Simulation summary

At the DFT-LDA level, Hf substituting for Y in ScYB4 [P6/mmm] (on 1 of 9 sublattice sites) shows a D(E) averaged from about 0.4 eV below to about 0.4 eV above EF of 0.315 states/eV per atom.
At the r2SCAN+D3(BJ)-ATM level, a neutral Se vacancy (5-fold site) in CaLa2Se4 [P2/m] (28-atom cell, from the pure elements) (remark: doubtful: it includes the strain energy of another functional's geometry) shows a formation energy of 5.10 eV.
According to BEEF-vdW, PtIrLa3 [C2/m] has a D(E) averaged from about 0.4 eV below to about 0.4 eV above EF of 0.789 states/eV per atom.
According to HSE06 hybrid DFT, a neutral Ga-on-Al antisite in Ga3AlN4 [Pmm2] (32-atom cell) has an average outward movement of the atoms coordinating the defect site of 0.050 Å and a largest displacement of a host atom of 0.050 Å.
At the rVV10 level, a nanosheet of SbSe2 [C2/m] (1-layer-thick film) shows an electron affinity of 4.23 eV.
According to optB88-vdW, a neutral vacant Ag site (site 1 of 2) in Zn3Ag4 [I4/mmm] (calculated in a cell of 35 atoms) (remark: doubtful) has a D(E) averaged from about 0.4 eV below to about 0.4 eV above EF of 0.284 states/eV per atom.
According to TM, Mg3Au2In [Pmc21] has a D(E) averaged from about 0.4 eV below to about 0.4 eV above EF of 0.307 states/eV per atom.
According to vdW-DF3-opt2, Hf2ZrNbS8 [Pm] has a D(E) averaged from about 0.4 eV below to about 0.4 eV above EF of 0.319 states/eV per atom.
At the mBEEF level, a neutral vacant Ag site (site 3 of 3) in AlAg5 [P4/mmm] (24-atom host supercell, Ag-rich regime) (remark: doubtful: it includes the strain energy of another functional's geometry) shows a formation energy of 0.67 eV.
At the r2SCAN+D3(BJ) level, a nanosheet of BiYO2I2 [P4mm] (1-layer-thick film) shows a calculated smallest direct gap of 2.859 eV.
According to GGA-PBEsol, ordered In0.5Al0.5Sb [P3m1] has a compression modulus of 48 GPa.
According to HISS, IrCo4Al5 [Cmmm] has a calculated Eg of 0.00 eV.
At the HSE06 hybrid DFT level, a (100)-oriented surface of PdMg2 [I4/mcm] (film 12.6 angstroms in thickness) shows a work function φ of 3.33 eV.
According to GGA-PBEsol, AgBaF5 [P-1] has a ΘD (elastic) of 218.7 K.
At the HLE17 level, pyrite-type magnesium peroxide shows a calculated largest energy gap near the Fermi level of 4.852 eV and a calculated electronic gap between occupied and empty levels of 4.852 eV. Experimentally, MgO2 (Pa-3) has an optical gap of 4.41 eV (nanostructure, UV-Vis absorption).
At the r2SCAN+SOC level, Tl substituting for In in InRh3 [I4/mmm] (on 1 of 8 sublattice sites) shows a D(E) averaged from about 0.4 eV below to about 0.4 eV above EF of 0.974 states/eV per atom.